Crystal & Space group & System & measured & Theory & Remark & Volume [Å³ per atom] \\
\hline
ordered Hf₀.₅Ti₁.₅Sn & P3̄m1, trigonal & - & - & DFT-r2SCAN & - & 19 \\
In₂Ga₄AlSb₇ & R3m, rhombohedral & - & - & DFT-r2SCAN & - & 31 \\
HfZr₂Ag & P4/mmm, tetragonal & - & - & PET-MAD-S 1.6 (machine-learned potential) & - & 22 \\
C₁₈H₁₀Cl₂O₂Te₂ & P1̄, triclinic & - & - & r2SCAN+D3(BJ)-ATM & - & 12 \\
Cu8Ge & I4/mmm & +0.5% biaxial strain in the (001) plane & - & DFT-PBEsol & - & 12 \\
TaZrSTe₃ & P3m1, trigonal & - & - & vdW-DF3-opt2 & - & 26 \\
Ti₂WAl₂ & C2/m, monoclinic & external pressure of 15 GPa & - & DFT-HSE06 & - & 15 \\
Nb₄CoPt₃Al₄ & Pm, monoclinic & -2.4% strain applied along the [010] axis & - & DFT-r2SCAN & - & 15 \\
MgGaInSe2STe & P1 & - & - & DFT-PBEsol & - & 27 \\
CN & Pnnm & at 4 GPa & - & DFT-PBEsol & - & 6 \\
YGa3 & I4/mmm & - & - & PET-OMat-S (machine-learned potential) & - & 20 \\
W₂MoSe₆ & P6̄m2, hexagonal & - & - & GFN1-xTB (tight binding) & doubtful: it relaxed to a cell whose proportions differ from the given one's by over 8% & 20 \\
YNiCu & Pmma, orthorhombic & under biaxial strain of +1% in the (100) plane & - & r2SCAN+rVV10 & - & 18 \\
Ca₄Ir₄Si₃Ge & R3, rhombohedral & - & - & DFT-PBEsol & - & 21 \\
H2VO3 & C2/c & spins ferromagnetic & - & rev-vdW-DF2 & - & 8 \\
NaF5 & I41/amd & at 20 GPa & - & revTPSS & - & 10 \\
GdO₂ & C2/m, monoclinic & - & - & PBEsol+U & - & 13 \\
Hf8Ru3Ni & P4/mmm & - & - & DFT-r2SCAN & - & 18 \\
MoO₃ & P6/mmm, hexagonal & - & MoO3 (Pnma): volume 12.69 Å³/atom (diffraction) & DFT-HSE06 & - & 10 \\
C₉H₅N & P1̄, triclinic & external pressure of 1 GPa & C9H5N (P-1) at ambient pressure: volume 11.57 Å³/atom (173 K, diffraction) & rVV10 & - & 10 \\
ScPtAu₇ & Imm2, orthorhombic & - & - & DFT-PBEsol & - & 17 \\
WFe2Ni & P4/mmm & - & - & DFT (LDA) & doubtful & 11 \\
Ge₃STe₂ & Cm, monoclinic & - & - & optB88-vdW & - & 27 \\
Sr2Sc2O5 & P4/mmm & -0.75% biaxial strain in the (100) plane & - & DFT-HSE06 & - & 14 \\
Ga6O & R-3m & - & - & DFT-r2SCAN & - & 20 \\
TaMo₈ & I4/mmm, tetragonal & external pressure of 6 GPa & - & DFT-PBEsol & - & 15 \\
AgCNS & C2/c & - & volume 17.71 Å³/atom (diffraction) & DFT-r2SCAN & - & 18 \\
cubic perovskite BaNbO₃ & - & under biaxial strain of +1% in the (111) plane & unstrained BaNbO3 (Pm-3m): volume 13.18 Å³/atom (diffraction) & DFT-r2SCAN & - & 14 \\
Y₃Cu₄Ge₄ & Immm, orthorhombic & - & - & DFT-PBEsol & - & 17 \\
InP3N4 & Cm & - & - & AM05 & - & 14 \\
27H-SiC & P3m1, trigonal & - & SiC (R3m): volume 10.35 Å³/atom (diffraction) & r2SCAN+D4 & - & 10 \\
ZrSiO₄ & Pmmm, orthorhombic & - & ZrSiO4 (I41/amd): volume 10.94 Å³/atom (diffraction) & SevenNet-0 (machine-learned potential) & - & 11 \\